Computed values

Q: What does DFT (PBEsol) give for ordered ZrGe₀.₅Si₀.₅O₄ in P4̄m2 (+1.5% equibiaxial strain in (100))?
A: The cell parameter along the c axis is 8.516 Å, the crystallographic density Dx is 2.302 g/cm^3, the ⟨dNN⟩ is 1.733 Å, the shortest Ge nearest-neighbour distance is 1.744 Å, the longest Ge–neighbour distance in the first coordination sphere is 1.746 Å and the perpendicular strain ε⊥ along the (100) normal is -1.984 %.

Q: What does DFT (PBE) give for Co₂IrNi in P4/mmm (pressure: 16 GPa) (remark: doubtful)?
A: The cell parameter along the c axis is 6.861 Å.

Q: What does DFT (r2SCAN) give for ordered In₁.₅Al₀.₅O₃ in R3 (+1.5% equibiaxial strain in (112̄0))?
A: The cell parameter along the c axis is 14.29 Å, the crystallographic density Dx is 6.598 g/cm^3, the ⟨dNN⟩ is 2.001 Å, the shortest In nearest-neighbour distance is 2.107 Å, the longest In–neighbour distance in the first coordination sphere is 2.318 Å and the perpendicular strain ε⊥ along the (112̄0) normal is -1.226 %.

Q: What does PBE+D3(BJ) give for MoS₄Ta in P3̄m1 (-1.6% equibiaxial strain in (101̄0))?
A: The cell parameter along the c axis is 23.63 Å, the crystallographic density Dx is 6.381 g/cm^3, the ⟨dNN⟩ is 2.422 Å, the shortest Mo nearest-neighbour distance is 2.404 Å, the longest Mo–neighbour distance in the first coordination sphere is 2.420 Å and the perpendicular strain ε⊥ along the (101̄0) normal is 0.549 %.

Q: What does DFT (PBEsol) give for scheelite hafnium germanate (remark: doubtful)?
A: The cell parameter along the c axis is 10.44 Å.
When it is measured, a = 4.862, c = 10.497 Å.

Task: estimate the DFT (PBEsol) result for Au₂O₄Zn in I4₁/amd (remark: doubtful).
Answer: cell parameter along the c axis 11.64 Å

Task: estimate the PBE+D3(BJ) result for ordered In₀.₂₅Ga₀.₇₅Se₀.₅S₀.₅ in P3m1 (+1.2% equibiaxial strain in (101̄0)).
Answer: cell parameter along the c axis 16.08 Å, crystallographic density Dx 4.602 g/cm^3, ⟨dNN⟩ 2.454 Å, shortest S nearest-neighbour distance 2.389 Å, longest S–neighbour distance in the first coordination sphere 2.511 Å and perpendicular strain ε⊥ along the (101̄0) normal -0.441 %

Task: estimate the DFT (r2SCAN) result for rutile GeO2 in P42/mnm (+2% biaxial strain in the (100) plane).
Answer: cell parameter along the c axis 2.936 Å, crystallographic density Dx 6.082 g/cm^3, ⟨dNN⟩ 1.903 Å, shortest Ge nearest-neighbour distance 1.903 Å, longest Ge–neighbour distance in the first coordination sphere 1.911 Å and perpendicular strain ε⊥ along the (100) normal -2.070 %
When unstrained GeO2 (rutile, P42/mnm) is measured, a = 4.395, c = 2.859 Å. When unstrained GeO2 (tetragonal, P42/mnm) is measured, the density is 6.3 g/cm³.

Q: What does DFT (LDA) give for β-Li3N in P63/mmc (+2.25% biaxial strain in the (10-10) plane)?
A: The cell parameter along the c axis is 6.298 Å, the crystallographic density Dx is 1.752 g/cm^3, the ⟨dNN⟩ is 2.026 Å, the shortest Li nearest-neighbour distance is 1.986 Å, the longest Li–neighbour distance in the first coordination sphere is 2.316 Å and the perpendicular strain ε⊥ along the (101̄0) normal is -0.986 %.
Experimentally, unstrained Li3N (P6/mmm) has a density of 1.27 g/cm³. Experimentally, unstrained Li3N (P63/mmc) has a = 3.552, c = 6.311 Å (powder, 293 K).

Task: estimate the DFT (PBE) result for alpha-thallium metal (remark: doubtful: the k-mesh, or the interpolation on it, may be too coarse).
Answer: cell parameter along the c axis 5.558 Å, crystallographic density Dx 10.78 g/cm^3, ⟨dNN⟩ 3.476 Å and shortest Tl nearest-neighbour distance 3.476 Å
In the lab, Tl (P63/mmc) shows a = 3.457, c = 5.525 Å (α) and a density of 11.85 g/cm³ (hex).

Task: estimate the DFT (PBEsol) result for NiRu₅Ta₂Ti₂ in P4mm ([100] axis strained uniaxially by -3.6%).
Answer: cell parameter along the c axis 14.92 Å, crystallographic density Dx 12.04 g/cm^3, ⟨dNN⟩ 2.606 Å, shortest Ni nearest-neighbour distance 2.529 Å, longest Ni–neighbour distance in the first coordination sphere 3.155 Å and mean lateral strain ε_lat 1.196 %

Q: What does DFT (PBEsol) give for MgPb₃S₅Sn in I4mm (+3% equibiaxial strain in (100))?
A: The cell parameter along the c axis is 29.57 Å, the crystallographic density Dx is 6.137 g/cm^3, the ⟨dNN⟩ is 2.699 Å, the shortest Sn nearest-neighbour distance is 2.632 Å, the longest Sn–neighbour distance in the first coordination sphere is 3.367 Å and the perpendicular strain ε⊥ along the (100) normal is -2.012 %.